First-principles data

According to HSE, tetragonal Ba2MnO2Cl2 (I4/mmm, tetragonal) (keeping the Sr2MnO2Cl2 lattice) has a net magnetic moment of 0.7 μB per atom.
At the GGA-PBEsol level, Sc5Co4Ni (P4/mmm) (+0.8% uniaxial strain along [100]) shows a net magnetic moment of 0.1 μB per atom.
According to HLE17, orthorhombic CuGeO3 (Pmma, orthorhombic) (remark: not the ground state) has a net magnetic moment of 0.2 μB per atom.
According to r²SCAN+rVV10, trigonal CsNaCrCl6 (P312, trigonal) has a net magnetic moment of 0.2 μB per atom.
At the r²SCAN+rVV10 level, CoSnF6 (R-3) shows a net magnetic moment of 0.4 μB per atom.
According to PBEsol+SOC, trigonal CoCu2In2 (P3m1, trigonal) (8 GPa) (remark: doubtful) has a net magnetic moment of 0.0 μB per atom.
At the GGA-PBEsol level, 2H-VTe2 shows a net magnetic moment of 0.3 μB per atom.
At the r²SCAN level, Cu2MnSiSe4 (I-42m) (+0.8% biaxial strain in the (001) plane) shows a net magnetic moment of 0.6 μB per atom.
At the r²SCAN level, rhombohedral MnHgSe2 (R-3m, rhombohedral) shows a net magnetic moment of 0.8 μB per atom.
According to SCAN+rVV10, orthorhombic Ba2MnCo3Sb4 (C222, orthorhombic) has a net magnetic moment of 0.8 μB per atom.
At the HSE level, orthorhombic Pb2MnO3 (Immm, orthorhombic) (remark: not the ground state) shows a net magnetic moment of 0.6 μB per atom.
According to GGA-PBEsol, cubic Ba2IrNiO6 (Fm-3m, cubic) (+1% isotropic strain within the (001) plane) (remark: doubtful: two programs disagree under PBEsol) has a net magnetic moment of 0.5 μB per atom.
According to r²SCAN+rVV10, cubic In2MnZnF6 (Fm-3m, cubic) (+2% isotropic strain within the (110) plane) has a net magnetic moment of 0.5 μB per atom.
According to LDA, tetragonal MnGaGe (P4/nmm, tetragonal) has a net magnetic moment of 0.7 μB per atom. Experiment gives it a net moment of 0.553 μB/atom (at 4.2 K, from the saturation magnetisation).
At the r²SCAN level, rhombohedral CoPdNi2 (R3m, rhombohedral) (biaxially strained by +2.4% in the (0001) plane, cell otherwise fixed) shows a net magnetic moment of 0.9 μB per atom.
At the LAK level, monoclinic LiLu2RuO6 (P2_1/c, monoclinic) shows a net magnetic moment of 0.3 μB per atom.
At the HSE level, orthorhombic Ca3VO4 (Cmmm, orthorhombic) (remark: not the ground state) shows a net magnetic moment of 0.4 μB per atom.
At the rMS-RPBEl level, trigonal Co2AgAl (P3m1, trigonal) (+2% uniaxial strain parallel to [1-100]) shows a net magnetic moment of 0.9 μB per atom.
At the AM05 level, orthorhombic Zr2Co2Ag (Immm, orthorhombic) (biaxially strained by +1.5% in the (001) plane, cell otherwise fixed) shows a net magnetic moment of 0.1 μB per atom.
At the TASK level, hcp Co shows a net magnetic moment of 1.8 μB per atom. Experiment gives Co (P63/mmc) a saturation moment per atom of 1.72 μB (from saturation magnetisation).
At the LDA level, tetragonal FeGa2Te4 (P-42m, tetragonal) (remark: not the ground state) shows a net magnetic moment of 0.6 μB per atom.
At the r²SCAN level, orthorhombic TbGeBi (Cmcm, orthorhombic) shows a net magnetic moment of 2.0 μB per atom.
At the PBEsol+SOC level, CaNi4O8 (R-3m) (-1.5% uniaxial strain along [0001]) shows a net magnetic moment of 0.1 μB per atom.
According to vdW-DF-cx, trigonal Hf2VS2Se4 (P3m1, trigonal) (keeping the Hf2ZrS2Se4 lattice) has a net magnetic moment of 0.1 μB per atom.